- orthorhombic silicon(IV) oxide [No. 46], (001) biaxial strain, ε_∥ = +1.5%, ε_⊥ = 0: non-SCC DFTB (tight binding) elastic strain energy 3.317 meV atom⁻¹, average in-plane stress (σ_xx + σ_yy)/2 (tensile > 0) 2.112 GPa
- hexagonal AlTi3Ge2 [No. 194]: PET-MAD-S 1.6 (machine-learned potential) G_H 39.38 GPa, aggregate Young's modulus Y (VRH) 104.8 GPa, c11 119.6 GPa, c12 88.28 GPa, c13 92.14 GPa, c33 153.3 GPa
- In2BiSbTe4 [C2/m]: DFT (PBEsol) density 7.068 g cm⁻³, mean NN distance 3.124 Å, a-axis length 14.91 Å, cell parameter along the b axis 4.447 Å, unit cell dimension c 7.703 Å, cell angle beta (conventional cell) 99.90 degrees
- orthorhombic Sn8AuNi [No. 21]: DFT (PBEsol) density of electronic states g(E) within roughly 0.2 eV on either side of the Fermi level 0.389 states/eV per atom
- SiSn [Fm-3m]: GFN1-xTB (tight binding) (remark: without LO-TO splitting) highest Γ-point phonon frequency 308 cm⁻¹
- orthorhombic Sr2SbNbO6 [No. 25]: DFT (r2SCAN) computed E_g 0.00 eV
- ZnGa2Se4 [Ama2], +0.5% biaxial strain in the (001) plane: AM05 computed E_g (direct) 0.920 eV; vs experimental value: unstrained ZnGa2Se4 (defective stannite, I-42m): band gap 2.44 eV (single crystal, 0 K, temperature-dependent optical absorption)
- alpha-trilithium nitride, +1% biaxial strain parallel to (0001): DFT (PBEsol) elastic strain energy 0.715 meV atom⁻¹, average in-plane stress (σ_xx + σ_yy)/2 (tensile > 0) 1.525 GPa